First-principles data

* Sc<sub>3</sub>Bi<sub>2</sub>Te [#194]: r2SCAN+rVV10 volumetric mass density 7.15 g cm⁻³, signed distance to the hull of all other phases (positive above) 8 meV atom⁻¹, cohesive energy per atom 4.41 eV/atom, N(E<sub>F</sub>) 0.49 per eV per atom
* NaSn<sub>3</sub>Se<sub>4</sub> [#65]: r2SCAN+rVV10 heat of formation -0.62 eV/atom
* tetragonal Sr<sub>3</sub>Ru<sub>2</sub>O<sub>7</sub>: r²SCAN (remark: the magnetic order is undecided) maximum magnetic moment on an individual atom 1.14 μ_B, μ_0M_s 0.30 T, Fermi-level spin polarization magnitude 84 %, energetic preference for ferromagnetism over the lowest-lying alternative ordering 0.0 meV per magnetic atom
* SnVO<sub>4</sub> [#113]: r2SCAN+U bulk elastic modulus 233 GPa
* defect chalcopyrite ZnIn<sub>2</sub>Te<sub>4</sub>: r2SCAN+rVV10 heat of formation -0.47 eV/atom
* Li4SnSe4 [Pnma]: r²SCAN electronic part of the relative permittivity (ε<sub>el</sub>) 4.85
* CaTe [#119]: r2SCAN+rVV10 volumetric mass density 3.73 g cm⁻³, cohesive energy per atom 3.99 eV/atom [expt.: CaTe (B1, Fm-3m): density 4.33 g/cm³; CaTe (Fm-3m): cohesive energy 662 kJ/mol (heats of formation)]
* Mg<sub>3</sub>Al<sub>2</sub>Se<sub>6</sub> [#146]: Boltzmann equation in the hybrid HSE06 ratio of coherences' conductivity κ<sub>C</sub> to total lattice thermal conductivity at 300 K (Boltzmann equation, HSE06) 2.16 %, max/min LTC anisotropy at 300 K (DFT-HSE06 + BTE) 1.02, lowest directional lattice thermal conductivity at 300 K from the Boltzmann transport equation with HSE06 4.46 W/m-K, HSE06-BTE average phonon linewidth normalized by frequency at 300 K 1.29 %, average lattice thermal conductivity at 300 K from the Boltzmann transport equation (HSE06) 4.49 W/m-K, HSE06 mean lattice thermal conductivity κ<sub>lat</sub> at 300 K including boundary scattering in 20 nm grains 1.4 W/m-K
* Ti6CrCo5 [Cmmm]: r2SCAN, with independent particles extinction coefficient κ of the film at a wavelength of 193 nm 2.32, real part of the film's complex refractive index at 193 nm 0.83, thickness for OD 3 at 193 nm 49 nm
* Y<sub>4</sub>Te<sub>2</sub>SeS<sub>4</sub> [#12]: HSE06 computed direct band gap 2.39 eV, computed fundamental gap including spin–orbit effects 2.10 eV
* wolframite-type MgWO4 [P2/c]: perturbation theory (r2SCAN) ε<sub>inf</sub> specified in the AMSET settings 4.1
* CaIn [#139], (101) slab: r2SCAN+rVV10 surface energy 0.79 J m⁻²
* SrMg<sub>2</sub>Bi<sub>2</sub> [#164], temperature: 300: Boltzmann equation in the hybrid HSE06 average lattice thermal conductivity at 300 K from the Boltzmann transport equation (HSE06) 4.67 W/m-K, lowest directional lattice thermal conductivity at 300 K from the Boltzmann transport equation with HSE06 4.53 W/m-K, max/min LTC anisotropy at 300 K (DFT-HSE06 + BTE) 1.05, HSE06-BTE average phonon linewidth normalized by frequency at 300 K 1.02 %, ratio of coherences' conductivity κ<sub>C</sub> to total lattice thermal conductivity at 300 K (Boltzmann equation, HSE06) 1.02 %
* CaRu<sub>2</sub>C<sub>2</sub> [#70]: first-order quasi-harmonic phonons in HSE06 (with r2SCAN's k-mesh correction) V(300 K) from first-order QHA with HSE06 13.36 Å³ per atom, HSE06 share of the thermal expansion from γ > 0 modes offset by γ < 0 modes at 300 K 0.00 %
* BeAl2O4 [Pnma]: HSE06 computed E<sub>gap</sub> 8.33 eV [expt.: band gap 9.0 eV (single crystal, 300 K, estimate from VUV reflection and luminescence excitation spectra)]
* ScMoB<sub>4</sub> [#71]: r²SCAN cell volume per atom 9.1 Å³ per atom
* Sc3Mg2Pd3 [P4mm], spin-orbit: if heavy: isotropic Eliashberg theory in r2SCAN isotropic Eliashberg T<sub>c</sub> 0.0 K
* ScSbS<sub>3</sub> [#62]: HSE06 computed E<sub>gap</sub> 2.11 eV
* pyrite-type PdSb<sub>2</sub>, (111) slab: r²SCAN surface energy 0.85 J m⁻²
* BeAl<sub>2</sub>SiN<sub>4</sub> [#31], temperature: 300: r²SCAN c-axis lattice thermal conductivity at 300 K from the Boltzmann transport equation with r2SCAN 97.30 W/m-K
* AgIn<sub>2</sub>AsTe<sub>2</sub> [#9]: HSE06+D3 cell volume per atom 30.6 Å³ per atom
* K<sub>3</sub>NbO<sub>4</sub> [#121]: HSE06 heat of formation -2.23 eV/atom
* ordered Mg<sub>0.75</sub>Zn<sub>0.25</sub>Se [#31], (010) slab: r²SCAN E<sub>vac</sub> − E<sub>VBM</sub> 6.41 eV
* KNdPdO<sub>3</sub> [#12]: HSE06 (remark: 4f moments left out) net magnetization 0.00 μ_B/atom
* K<sub>2</sub>Hf<sub>2</sub>S<sub>5</sub> [#12]: r2SCAN+rVV10 heat of formation -1.77 eV/atom
* NbAu3 [P4/mmm]: G₀W₀@r2SCAN hot-electron lifetime at 2 eV (G0W0) 5.3 fs, λ<sub>IMFP</sub> of electrons at an energy of 2 eV (G0W0) 2.5 nm, λ<sub>IMFP</sub> of electrons at an energy of 5 eV (G0W0) 1.4 nm, quasihole lifetime at 2 eV from one-shot GW 6.8 fs, hole IMFP at 2 eV (G0W0) 3.6 nm
* Pd<sub>7</sub>Au [#225]: r²SCAN elastic shear modulus 54 GPa, modulus of elasticity 146 GPa
* CrF3 [R-3c]: HSE06 (remark: without scattering by spins) 300 K lattice thermal conductivity (LTC) along a from the Peierls–Boltzmann equation using HSE06 10.99 W/m-K, phononic thermal conductivity κ<sub>ph</sub> parallel to the crystallographic b axis at 300 K from the BTE at the HSE06 level 10.99 W/m-K, c-axis lattice thermal conductivity at 300 K from the Boltzmann transport equation with HSE06 17.69 W/m-K, average isotopically pure lattice thermal conductivity at 300 K (BTE, HSE06) 13.25 W/m-K, HSE06 BTE lattice thermal conductivity κ<sub>L</sub> in the best-conducting direction at 300 K 17.69 W/m-K
* SrLa<sub>2</sub>WO<sub>7</sub> [#14]: HSE06 computed E<sub>gap</sub> 4.51 eV
* ZnSnF<sub>6</sub> [#148], (01-12) slab: r²SCAN E<sub>vac</sub> − E<sub>VBM</sub> 10.29 eV
* Ca<sub>2</sub>MnTiO<sub>6</sub> [#14]: HSE06 HSE06 BTE mean free path Λ<sub>50</sub> at 50% thermal conductivity accumulation at 300 K 22.9 nm, relative contribution of four-phonon processes to the scattering of heat-carrying modes at 300 K, from the Boltzmann transport equation with HSE06 7.9 %
* Cu2CdSnTe4 [I-42m]: HSE06+D3 net magnetization 0.00 μ_B/atom